Calculated properties

r2SCAN run on Fe3Si (Fm-3m) finished: average volume per atom = 11.1 Å3/atom [lab value: volume = 11.34 Å³/atom (diffraction)]